First-principles data

Measurements on Hf2SnC (P63/mmc) find a Young's modulus of 237 GPa. Calculations on hafnium tin carbide MAX phase (P6₃/mmc) with HSEsol yield a G_iso of 97.8 GPa, an E (polycrystalline average) of 243 GPa, an aggregate Poisson's ratio of 0.242, a single-crystal elastic constant C11 of 276 GPa, a single-crystal elastic constant C12 of 74.1 GPa and a single-crystal elastic constant C13 of 112 GPa.

With r2SCAN+rVV10, we obtain for chalcopyrite cadmium tin arsenide a K_0 of 58 GPa.

Experiment gives Mg2GeSe4 (Pnma) a band gap of 2.02 eV (orthorhombic, single crystal). With r2SCAN with independent particles and HSE06's gap, where absorption reaches 1 per μm, we obtain for Mg₂GeSe₄ (Pnma) (with r2SCAN cell and atomic positions) (remark: by direct transitions alone, 0.41 eV above the indirect gap) a calculated optical band gap of 2.84 eV.

Calculations on cubic europium titanate with PBE0 yield a calculated band gap of 1.3 eV.

When AlSb (F-43m) is measured, the longitudinal speed of sound is 4.91 km/s, the transverse speed of sound is 2.84 km/s and the Debye temperature is 292 K (referred to 0 K). With vdW-DF-cx, we obtain for AlSb (aluminum antimonide) (F4̄3m) a longitudinal sound velocity of 4.69 km/s, a S-wave velocity V_S of 2.63 km/s and a T_Debye of 280 K.

Measurements on Gd (P63/mmc) find a bulk modulus of 38.3 GPa. With r2SCANh, we obtain for hcp gadolinium (P6₃/mmc) a K_0 of 39 GPa.

With HSE06 hybrid DFT, we obtain for skutterudite rhodium triantimonide a single-crystal elastic constant C33 of 204 GPa, a single-crystal elastic constant C44 of 56.2 GPa and a single-crystal elastic constant C66 of 56.2 GPa.

In experiments on Ta4AlC3 (P63/mmc), the bulk modulus is 261 GPa (high-pressure X-ray diffraction). Calculations on Ta4AlC3 (P63/mmc) with BEEF-vdW yield a K_0 of 237 GPa.

Calculations on monoclinic lanthanum vanadate with B3LYP yield a NAC-corrected ω_max at Γ of 946 cm^-1.

Experimentally, AlP (F-43m) has a smallest direct gap of 3.6 eV (298 K, at zone centre). Calculations on B3 aluminum phosphide with r2SCANh yield a calculated lowest direct bandgap of 4.44 eV.

With r2SCAN meta-GGA, we obtain for BiTeI (P3m1) a static ε_r of 25.

Experiment gives V3Ge (Pm-3n) a = 4.769 Å (beta-W type (A15), X-ray diffraction). With PBE0, we obtain for A15 V₃Ge (Pm3̄n) a lattice parameter a of 4.736 Å.

As measured, HfMo2 (Fd-3m) has a formation enthalpy of -19.2 kJ/mol (powder, high-temperature direct synthesis calorimetry). With BEEF-vdW, with its ensemble's spread, we obtain for C15 HfMo₂ a heat of formation of -0.2 eV per atom.

Experiment gives AgAlSe2 (I-42d) a = 5.968 Å. Calculations on chalcopyrite AgAlSe2 (I-42d) with DFT-LDA yield a lattice parameter a of 5.827 Å and a lattice parameter c of 10.976 Å.

With PET-MAD, Reuss's bound at 300 K, on a structure that the potential relaxed and DFT didn't, we obtain for half-Heusler niobium iron antimonide a K_0 of 157 GPa.

Experimentally, LiH (Fm-3m) has a longitudinal speed of sound of 10.15 km/s (polycrystal, 298 K, 7Li isotope, Voigt average of single-crystal constants, ultrasound), a transverse speed of sound of 7.18 km/s (polycrystal, 298 K, 6Li isotope, ultrasound) and a Debye temperature of 1190 K (calorimetric, 7Li isotope, low-temperature value). With DFT-LDA, we obtain for rock-salt lithium hydride a longitudinal sound velocity of 11.0 km/s, a S-wave velocity V_S of 7.46 km/s and a T_Debye of 1238 K.

With vdW-DF-cx, we obtain for CuCd(SeO₃)₂ (P2₁/c) a lattice parameter a of 7.540 Å, a b-axis length of 10.417 Å, a lattice parameter c of 7.170 Å and a beta of 93.59 °.

As measured, KTaO3 (Pm-3m) has an electronic permittivity of 4.592. Calculations on cubic potassium tantalate with B3LYP yield an ε_∞ of 4.58.

With r2SCAN meta-GGA, we obtain for ulexite (NaCaB₅O₆(OH)₆·5H₂O) a single-crystal elastic constant C33 of 66.5 GPa, a single-crystal elastic constant C44 of 18.2 GPa and a single-crystal elastic constant C66 of 13.1 GPa.

Measurements on SmFeO3 (Pnma) find a = 5.595, b = 7.707, c = 5.399 Å (powder XRD, on the paper's own axes). With revPBE+D3, we obtain for orthorhombic perovskite samarium orthoferrite a lattice parameter a of 5.667 Å, a b-axis length of 7.695 Å and a lattice parameter c of 5.366 Å.

Calculations on CePt (Cmcm) with DFT-LDA yield a net magnetic moment μ of 0.1 Bohr magnetons per atom.

Experiment gives Eu2W3O12 (C2/c) a volume of 13.89 Å³/atom (diffraction). With RPBE, we obtain for Eu₂W₃O₁₂ (europium(III) tungstate) (C2/c) a cell volume per atom of 15 Å³/atom.

Calculations on Tl2SnS3 (C2/m) with DFT (PBE) yield a heat of formation of -0.4 eV per atom.

Experimentally, KF (Fm-3m) has a = 5.33 Å (sodium chloride structure, 298 K). Calculations on KF (potassium fluoride) (Fm3̄m) with DFT (PBE) yield a lattice parameter a of 5.414 Å.